| crystal | symmetry | method | remark | bulk modulus B [GPa] | experimental value |
|---|---|---|---|---|---|
| CsLiCrO₄ | F4̄3m | DFT (r2SCAN) | - | 39 | - |
| spinel Zr₃N₄ | - | MACE-MPA-0 (machine-learned potential) | - | 176 | Zr3N4 (cubic, I-43d): bulk modulus 224 GPa |
| KSr₂AsI₂ | P6̄m2 | PET-MAD-S 1.6 (machine-learned potential) | - | 23 | - |
| ordered ZrSi₀.₂₅Ge₀.₇₅ | Pmm2 | PET-OMat-S (machine-learned potential) | - | 102 | - |
| rocksalt SnS | Fm3̄m | vdW-DF-cx | - | 65 | SnS (Pnma): bulk modulus 36.6 GPa (synchrotron powder XRD under pressure) |
| ordered In₀.₆₂₅Al₀.₃₇₅P₀.₅As₀.₅ | Cm | SevenNet-l3i5+D3(BJ) (machine-learned potential) | - | 62 | - |
| Zr₃GeSn₂ | Cm | MACE-MPA-0 (machine-learned potential) | - | 100 | - |
| ZrIr | Pm3̄m | BLYP | doubtful: the cell is unstable against strain in DFT | 179 | - |
| Cu₃ZnO₄ | Pm3̄m | SevenNet-l3i5 (machine-learned potential) | - | 168 | - |
| Ba₄Bi₂O | I4/mmm | DFT-PBEsol | - | 36 | - |
| Hg₆SeS₂Te₃ | P31m | PET-OMat-S (machine-learned potential) | - | 39 | - |
| FeCoPdMn | Pmmm | SevenNet-l3i5 (machine-learned potential) | doubtful: it relaxed to a cell whose proportions differ from the given one's by over 8% | 164 | - |